Simulation summary

LAK run on InSbSeTe₂ (space group R3m, rhombohedral) (remark: doubtful: it includes the strain energy of another functional's geometry) finished: formation energy = -0.25 eV per atom
r2SCAN run on Ba₄TiFeTa₂O₁₂ (space group I4/mmm, tetragonal) finished: formation energy = -3.17 eV per atom
LDA run on GeS₂ (space group Fdd2, orthorhombic) (remark: doubtful: it includes the strain energy of another functional's geometry) finished: formation energy = -0.40 eV per atom [experiment: GeS2 (P21/c): formation enthalpy -125 kJ/mol (at 298 K, by fluorine bomb calorimetry)]
LDA run on alpha-quartz SiO₂ (remark: doubtful: it includes the strain energy of another functional's geometry) finished: formation energy = -3.17 eV per atom [experiment: formation enthalpy -910.94 kJ/mol (alpha, 298 K)]
PBE run on TiPtSe₂STe, 2D slab finished: formation energy = -0.69 eV per atom
PBE+D3(BJ) run on SnPt₂SSe₅ (space group Cm, monoclinic), 2D slab, layer count 1 finished: formation energy = -0.28 eV per atom
PET-OMAD-S (machine-learned potential) run on Sn2GeSi (space group P3m1) finished: formation energy = 0.16 eV per atom
PBE run on zirconium tungsten ruthenium silicide (Zr₃WRu₂Si₃) (space group Amm2, orthorhombic) (remark: doubtful: it includes the strain energy of another functional's geometry) finished: formation energy = -0.83 eV per atom
PBEsol run on SiC (space group P63/mmc) finished: formation energy = 0.46 eV per atom [experiment: SiC (phase not stated): formation enthalpy -65.3 kJ/mol (298 K)]
LDA run on marcasite-type RuAs₂ (space group Pnnm, orthorhombic) (remark: doubtful: it includes the strain energy of another functional's geometry) finished: formation energy = -0.42 eV per atom
PET-OMat-S (machine-learned potential) run on TiSn₃S₄Se₄ (space group R3m, rhombohedral) finished: formation energy = -0.53 eV per atom
PBEsol run on HfGeSi₄N₈ (space group I4̄, tetragonal) (remark: doubtful) finished: formation energy = -0.92 eV per atom
PET-OMAD-S+D3(BJ) (machine-learned potential) run on BiSb₃Se₂S₄ (space group Cm, monoclinic) finished: formation energy = -0.37 eV per atom
AM05 run on titanium tantalum niobium carbide (Ti₃Ta₂NbC₆) (space group P2/m, monoclinic) (remark: doubtful: it includes the strain energy of another functional's geometry) finished: formation energy = -0.81 eV per atom
PET-OMat-S (machine-learned potential) run on ordered Hf₀.₆Zr₀.₄ (space group C2/m, monoclinic) finished: formation energy = 0.00 eV per atom
r2SCAN run on SnO2 (space group P6222) (remark: doubtful: it includes the strain energy of another functional's geometry) finished: formation energy = -1.42 eV per atom [experiment: SnO2 (rutile, P42/mnm): formation enthalpy -138.8 kcal/mol]
PET-OMat-S (machine-learned potential) run on GaAl5As3P3 (space group Pmm2) finished: formation energy = -0.52 eV per atom
LDA run on Bi3SbTe4Se2, sheet finished: formation energy = -0.15 eV per atom
PBE run on K₂ReI₃Cl₃ (space group Fmm2, orthorhombic) finished: formation energy = -1.03 eV per atom
PBE run on ordered W₀.₅Mo₀.₅Te₂ (space group Pmn2₁, orthorhombic) (remark: doubtful: it includes the strain energy of another functional's geometry) finished: formation energy = -0.11 eV per atom
LDA run on barium titanium telluride (BaTiTe₃) (space group P6₃/mmc, hexagonal) (remark: doubtful: it includes the strain energy of another functional's geometry) finished: formation energy = -1.06 eV per atom
r2SCAN+D3(BJ)-ATM run on 3R-WS2 (space group R3m), sheet, 1 layer finished: formation energy = -0.94 eV per atom
PBEsol run on CdZnGeO₄ (space group Imma, orthorhombic) finished: formation energy = -1.49 eV per atom
PET-MAD-S 1.6 (machine-learned potential) run on ScPdZn intermetallic (space group Cmcm, orthorhombic) finished: formation energy = -0.75 eV per atom